Calculated properties

Fe5Al2Si [Fmmm] was studied in PBEsol, where its lattice parameter a equals 5.552 Å, its unit cell dimension b equals 5.556 Å, its c lattice constant equals 11.22 Å, its density ρ equals 6.931 g/cm^3 and its average nearest-neighbor distance ⟨d_NN⟩ equals 2.388 Å. Within rVV10, orthorhombic C6H4ClN3 [No. 43] is found to have a lattice parameter a of 14.24 Å, a unit cell dimension b of 22.22 Å, a c lattice constant of 7.929 Å, a density ρ of 1.627 g/cm^3 and an average nearest-neighbor distance ⟨d_NN⟩ of 1.228 Å. As measured, it has a = 14.264, b = 22.802, c = 8.226 Å (293 K, diffraction, on the paper's own axes). Within PBEsol, inverse spinel TiMg2O4 [No. 74] is found to have a lattice parameter a of 5.928 Å, a unit cell dimension b of 5.960 Å, a c lattice constant of 8.472 Å, a density ρ of 3.560 g/cm^3, an average nearest-neighbor distance ⟨d_NN⟩ of 1.968 Å and a shortest bond length from Mg to its first coordination sphere of 1.959 Å. As measured, TiMg2O4 (spinel, Fd-3m) has a density of 3.53 g/cm³ (X-ray density). rhombohedral Sn5In2 [No. 166] was studied in r2SCAN, where its lattice parameter a equals 5.232 Å, its c lattice constant equals 24.17 Å, its density ρ equals 7.157 g/cm^3 and its average nearest-neighbor distance ⟨d_NN⟩ equals 3.211 Å.